| compound | space group | case | lab value | functional | remark | formation energy from the elements [eV per atom] |
|---|---|---|---|---|---|---|
| orthorhombic Cs2Te | Pnma | - | formation enthalpy = -363 kJ/mol (at 298.15 K, by solution calorimetry) | DFT (PBEsol) | - | -1.03 |
| trigonal BaO9Sr2Ti2Zr | P-3m1 | - | - | DFT (PBEsol) | - | -3.30 |
| alpha-cristobalite SiO2 | P43212 | - | formation enthalpy = -909.5 kJ/mol, or -3.142 eV/atom (α-cristobalite, 298 K) | PBE+D3 | - | -2.69 |
| rhombohedral Al2O6PbSn | R3 | - | - | rSCAN | doubtful: it includes the strain energy of another functional's geometry | -2.34 |
| β-O7Si2Y2 | C2/m | - | - | r2SCAN meta-GGA | - | -3.51 |
| C54 TiSi2 | Fddd | - | formation enthalpy = -170.9 kJ/mol (powder, high-temperature calorimetry) | DFT-LDA | - | -0.66 |
| Sc5InN6 | C2/m | - | - | DFT (PBE) | - | -1.52 |
| Si3C2Sn | Cmc21 | - | - | DFT (PBEsol) | - | 0.30 |
| monoclinic NbSSe3W | Cm | - | - | PBE+D3(BJ) | - | -0.78 |
| trigonal Ge6SiSn5 | P3m1 | - | - | PBEsol+D3(BJ) | - | 0.10 |
| α-OPb | P4/nmm | - | formation enthalpy = -217.3 kJ/mol, or -1.126 eV/atom (litharge, 298 K) | DFT-LDA | doubtful: it includes the strain energy of another functional's geometry | -1.31 |
| hexagonal In2SSe | P6_3mc | - | - | PBE+D3(BJ) | - | -0.52 |
| orthorhombic Ag2CuSn | Pmn2_1 | - | - | DFT-LDA | doubtful: it includes the strain energy of another functional's geometry | 0.05 |
| corundum-type In2O3 | R-3c | - | formation enthalpy = -925.92 kJ/mol (α, 298 K) | r2SCAN meta-GGA | doubtful: it includes the strain energy of another functional's geometry | -1.86 |
| VReSe3S | - | sheet | - | MS2 | doubtful: it includes the strain energy of another functional's geometry | -0.64 |
| rhombohedral GaInO3 | R-3 | - | - | WC | doubtful: it includes the strain energy of another functional's geometry | -1.72 |
| CaPd2As2 | I4/mmm | - | - | DFT-LDA | doubtful: it includes the strain energy of another functional's geometry | -0.77 |
| PtPdSi | I-4m2 | - | - | vdW-DF-cx | doubtful: it includes the strain energy of another functional's geometry | -0.60 |
| rhombohedral CdHgTe2 | R3m | - | - | r2SCAN meta-GGA | - | -0.38 |
| Ga2Al2SbAs3 | R3m | - | - | DFT (PBEsol) | - | -0.27 |
| 1T-PtSe2 | - | free-standing 2D crystal, number of layers: 1 | - | DFT (PBE) | doubtful: it includes the strain energy of another functional's geometry | -0.38 |
| monoclinic MnO4Ta | C2/m | - | - | DFT (PBE) | - | -2.35 |
| Ta2AsP | Imm2 | - | - | DFT (PBE) | - | -0.74 |
| monoclinic Al4BaGa4Sr | C2/m | - | - | PBE+D3(BJ) | doubtful: it includes the strain energy of another functional's geometry | -0.38 |
| SnPtS2Se2 | C2/m | sheet, 1 layer | - | PBE+D3(BJ) | - | -0.35 |
| HfZrO4 | P21/c | - | - | MACE-MPA-0 (machine-learned potential) | - | -3.60 |
| trigonal Al2Ga3InN6 | P3m1 | - | - | DFT-LDA | - | -0.98 |
| triclinic Cd2MgS3TeZn | P1 | - | - | DFT (PBEsol) | - | -0.74 |
| M-O4TaY | - | - | formation enthalpy = -2067 kJ/mol (powder, 298 K, oxide melt solution calorimetry) | r2SCAN meta-GGA | - | -3.56 |
| monoclinic HfPtS2Se2 | Pm | - | - | PET-MAD-S 1.6+D3(BJ) (machine-learned potential) | - | -1.02 |
| monoclinic Ge11Sn5 | Pm | - | - | DFT-LDA | - | 0.08 |
| triclinic Ge2HfN8Si2Sn | P1 | - | - | DFT (PBEsol) | doubtful | -0.57 |